First-principles data

At the PET-MAD-S 1.6 (machine-learned potential) level, Al7PAs2Sb4 in R3m (at 2 GPa) shows a volume per atom of 25.4 Å^3/atom.
In the lab, unstrained TiTe2 (P-3m1) shows a band gap of 0 eV (metallic, no gap). At the DFT-LDA level, 1T-TiTe2 in P-3m1, #164 (-3% (11-20) biaxial strain) shows a theoretical bandgap of 0.00 eV.
At the rSCAN level, SrAuZn2Ga in I4mm, #107 shows an average DOS within approximately ±0.2 eV of the Fermi level of 0.449 states/eV per atom.
At the PET-OMat-S (machine-learned potential) level, VMnPt4Al2 in P4mm, #99 shows a formation energy from the elements of -0.70 eV per atom.
According to GGA-PBEsol, Mg2Lu3In in Cmmm, #65 has an average DOS within approximately ±0.2 eV of the Fermi level of 0.814 states/eV per atom.
At the rev-vdW-DF2 level, Nb2GaCl6 in C2/m shows a formation energy from the elements of -1.29 eV per atom.
At the HSE level, NaLaTl2I6 in R3, #146 shows a theoretical bandgap of 4.07 eV.
At the r²SCAN level, LiAlSiGeO6 in P2, #3 shows a theoretical minimum direct band gap of 5.181 eV.
Measurements on WS2 (P63/mmc) find a smallest direct gap of 1.97 eV (roughly, as the A exciton's energy, at an unstated temperature, by spectroscopic ellipsometry, on exfoliated multilayer flakes). Measurements on WS2 (single layer, P63/mmc) find a hole mass of 0.39 m_e (monolayer, film, 300 K, parabolic fit of ARPES bands). At the HSE06+D3 level, WS2 in P-6m2, #187 (4.5 GPa) shows a theoretical minimum direct band gap of 2.550 eV and a harmonic average of the effective mass of holes over crystal directions of 0.724 m_0.
According to PBEsol+DMFT, MnNi5Ga2 in I4/mmm, #139 (remark: not the ground state) has a largest long-lived d-shell local moment in the paramagnetic state of 3.580 μ_B and a largest instantaneous d-shell magnetic moment of 3.728 μ_B.
According to vdW-DF3-opt2, Ca2B2SiO7 in P-421m, #113 has a theoretical minimum direct band gap of 5.963 eV.
According to HSEsol, Mo2Co in I4/mcm, #140 (-0.75% [110] uniaxial strain) has an average DOS within approximately ±0.2 eV of the Fermi level of 0.754 states/eV per atom.
At the vdW-DF3-opt2 level, HfMoSe4 in P-3m1, #164 shows a formation energy from the elements of -0.86 eV per atom.
According to r²SCAN+D3(BJ), V2TiReS8 in Pmm2 (Pmm2 order with 57% unlike pairs) has a net spin moment of 0.10 μB per atom.
According to PET-MAD-S 1.6 (machine-learned potential), Ba2GaSe in Cmcm, #63 has a formation energy from the elements of -1.43 eV per atom.
According to DFT-LDA, YMnC2 in Cmcm, #63 (90° spin-spiral state) has an average DOS within approximately ±0.4 eV of the Fermi level of 0.639 states/eV per atom and a largest atomic spin magnetic moment of 0.891 μ_B.
According to r²SCAN+rVV10, ZrTaSe4 in C2/m, #12 has a formation energy from the elements of -1.21 eV per atom.
According to r²SCAN, Sc6IrCo5 in Cmmm, #65 (+4.5% [001] uniaxial strain, lateral dimensions fixed) (remark: doubtful) has an E(ε) − E(0) of 18.92 meV per atom and a uniaxial tensile stress (negative in compression) of 8.041 GPa.
According to HSE, Mn2Ir2Co2GaSi in P-4m2 (+0.75% biaxial strain in the (001) plane) has a net spin moment of 1.25 μB per atom.
According to HSE06+D3(BJ), Pt4S5Te3 in Pm (remark: doubtful: it includes the strain energy of another functional's geometry) has a formation energy from the elements of -0.45 eV per atom.
According to HSE06+D3, C7H7ClN2S in P-1 (at 2 GPa) (remark: doubtful) has an average electron effective mass of 3.72 m_0.
According to SOGGA, Li2InGaSe4 in I-42m, #121 (remark: doubtful) has an ε(0) of 11.1.
At the PET-MAD-S 1.6 (machine-learned potential) level, CdSr2RhO5 in Immm, #71 (remark: without LO-TO splitting) shows a highest phonon wavenumber at q = 0 (without LO–TO splitting) of 750 cm-1.
According to r²SCAN, Ca2CdPSb in Cmc21 (+1% uniaxial strain along [100]) has a volume per atom of 27.2 Å^3/atom.
According to HSE, an ultrathin sheet of WMoS3Se (uniaxial ΔL/L_0 = -1% along the in-plane direction orthogonal to a shortest lattice vector) (remark: without LO-TO splitting) has a highest phonon wavenumber at q = 0 (without LO–TO splitting) of 463 cm-1.
According to GGA-PBEsol, HfZrTa6Ge4 in Amm2, #38 has a volume per atom of 17.4 Å^3/atom.
According to GGA-PBEsol, Sc2CO in R-3m has a theoretical minimum direct band gap of 0.392 eV.
According to GGA-PBEsol, NbSCl2 in C2 has an average electron effective mass of 1.77 m_0.
At the vdW-DF-cx level, C4H9Cl2F3O3PSeSb in P21/c (remark: doubtful) shows an average electron effective mass of 2.41 m_0.
At the WC level, MgAuSb in P63mc, #186 shows an average DOS within approximately ±0.2 eV of the Fermi level of 0.227 states/eV per atom.
According to WC, Cu2HgTiS4 in I-42m, #121 (+1.5% [100] uniaxial strain) has a theoretical bandgap of 0.42 eV.
At the PET-OMAD-S+D3(BJ) (machine-learned potential) level, C6H6In2F2O4 in P-1, #2 (1 GPa) shows a volume per atom of 9.9 Å^3/atom.